Calculated properties

SCAN gives CuAs2O4 (P42/mbc) a theoretical least direct gap of 2.18 eV.

When OsO2 (P42/mnm) is measured, the cohesive energy is 5.47 eV per atom (heats of formation). DFT (r2SCAN) predicts that rutile OsO2 has a cohesive energy of 5.61 eV per atom.

Experimentally, MgFe2O4 (magnesioferrite, Fd-3m) has a formation enthalpy of -1440 kJ/mol (298 K). DFT (r2SCAN) gives MgFe2O4 (Imma) a formation energy of -2.07 eV/atom.

DFT-PBEsol predicts that orthorhombic Ba2GdInTe5 (Cmc21) has a formation energy of -1.31 eV/atom.

In experiments on ZrNiSn (F-43m), the smallest direct gap is 1.0 eV (half-Heusler, single crystal, optical reflectivity with Kramers-Kronig analysis). CAM-B3LYP predicts that half-Heusler ZrNiSn (F-43m) (r2SCAN-optimized structure) has a theoretical least direct gap of 3.50 eV.

MS2 gives rhombohedral AgTaO3 (R3c) a theoretical band gap of 1.99 eV.

In experiments on ZrC (Fm-3m), the formation enthalpy is -192 kJ/mol. vdW-DF-cx predicts that cubic ZrC has a formation energy of -0.99 eV/atom.

As measured, LaAlO3 (R-3c) has a C33 of 411 GPa (Brillouin scattering and ultrasound), a C44 of 121 GPa (Brillouin scattering and ultrasound) and a C66 of 93 GPa (Brillouin scattering and ultrasound). hybrid DFT (HSE06) gives rhombohedral perovskite LaAlO3 an elastic constant C33 of 399 GPa, an elastic constant C44 of 123 GPa and an elastic constant C66 of 103 GPa.

Experiment gives LaFe4Sb12 (Im-3) a bulk modulus of 89 GPa (skutterudite, 298 K, 99% dense). PBE0 gives filled skutterudite LaFe4Sb12 a bulk modulus of 65 GPa.

revPBE+D3 gives tetragonal Zr2Co (I4/mcm) a spin moment of Zr of 0.00 μB and a spin moment of Co of 0.00 μB.

Experiment gives In4Te3 (Pnnm) a band gap of 0.46 eV. G₀W₀@PBE gives orthorhombic In4Te3 (Pnnm) (geometry: r2SCAN-rVV10) a theoretical band gap of 0.42 eV.

In the lab, TiCl4 (P21/c) shows a volume of 29.62 Å³/atom (150 K, diffraction). HSEsol gives monoclinic TiCl4 (P21/c) a volume of 34.5 Å³/atom.

PBE+D3 gives EuAuSb (P63/mmc) a spin moment of Eu of 6.83 μB.

Measurements on MoC (P63/mmc) find a = 2.932, c = 10.97 Å (γ', TiAs type, 298 K). DFT (r2SCAN) predicts that gamma'-MoC (P63/mmc) has a lattice constant a of 3.021 Å and a lattice constant c of 10.590 Å.

Measurements on IrS2 (Pnma) find a = 19.791, b = 3.567, c = 5.624 Å (diffraction, on the paper's own axes). BEEF-vdW predicts that IrS2 (Pnma) has a lattice constant a of 20.131 Å, a lattice constant b of 3.611 Å and a lattice constant c of 5.708 Å.

In the lab, Cu3Au (Pm-3m) shows a formation enthalpy of -0.0694 eV/atom (L12). B3LYP predicts that L12 Cu3Au (Pm-3m) has a formation energy of -0.06 eV/atom.